Computed values

Crystal & Space group & Case & Functional & Remark & Result & measured \\
\hline
Rb2TeO3 & C2/m & +2% biaxial strain in the (010) plane & HSE06@PBE & - & calculated bandgap 4.9 eV & - \\
rhombohedral PbSiS3 & #161 & +2% [0001] uniaxial strain & WC & - & E(ε) − E(0) 0.310 meV per atom; stress along the uniaxial loading direction (positive for tension) 0.235 GPa & - \\
Cd2Hg3Zn3S8 & P3m1 & - & HSE06@PBE & - & calculated minimum vertical band gap 1.157 eV & - \\
orthorhombic NbW3Se8 & #25 & -1% biaxial strain parallel to (010) & PBE+D3(BJ) & - & lattice constant a 3.284 angstrom; lattice parameter b 12.70 angstrom; lattice parameter c 5.689 angstrom; density 8.929 g/cm3; nearest-neighbor distance averaged over all atoms 2.537 angstrom; minimum distance from Se to its nearest neighbors 2.528 angstrom & - \\
delafossite AgAlO2 & R-3m & -3.6% uniaxial strain along [0001] & HSE06@PBE & - & calculated minimum vertical band gap 4.062 eV & - \\
tetragonal BaCaZr2O6 & #123 & - & RPBE & - & calculated minimum vertical band gap 3.610 eV & - \\
cubic MgZnAl4O8 & #216 & +2.25% (001) biaxial strain, out-of-plane dimension fixed & WC & - & calculated minimum vertical band gap 3.938 eV & - \\
orthorhombic BeCd2ZnSe4 & #25 & - & DFT-PBEsol & - & hole eff. mass (directional harmonic avg.) 0.232 m₀ & - \\
B1 AlAs & - & +1.5% biaxial strain parallel to (001) & DFT-PBEsol & - & volume per atom 19 Å3/atom & unstrained AlAs (F-43m): volume 22.67 Å³/atom (diffraction) \\
MgZnSiGeO6 & R3 & -0.5% uniaxial strain along [0001] & rigid-ion Morse (force field) & - & E(ε) − E(0) 0.231 meV per atom; stress along the uniaxial loading direction (positive for tension) -1.551 GPa & - \\
rhombohedral PbCaTi2O6 & #160 & -3% biaxial strain parallel to (0001) & DFT-PBEsol & - & E(ε) − E(0) 24.11 meV per atom; mean biaxial stress (tension positive) -10.86 GPa & - \\
trigonal TaMoSSe3 & #156 & - & PBE+D3(BJ) & - & volume per atom 20 Å3/atom & - \\
γ-Si3N4 & #227 & - & CHGNet 0.3.0 (machine-learned potential) & - & polycrystalline transverse sound velocity 6.020 km/s; Debye temperature from elastic constants 978.8 K & transverse speed of sound 7.84 km/s (cubic spinel (gamma), ceramic, Brillouin scattering); Si3N4 (phase not stated): Debye temperature 1150 K \\
ScGe2SbTe5 & P3m1 & - & rev-vdW-DF2 & - & ΔH_f -0.4 eV/atom & - \\
In3GaSe3S & - & 2D sheet, -1.2% in-plane biaxial strain & HSE06@PBE & doubtful & electron affinity (EA) 4.0 eV & - \\
monoclinic NbSb2 & #12 & -0.8% biaxial strain parallel to (010) & DFT-r2SCAN & - & maximum distance from Sb to its first-shell neighbors 3.040 angstrom; ε_⊥ (normal to the (010) plane) 0.602 % & - \\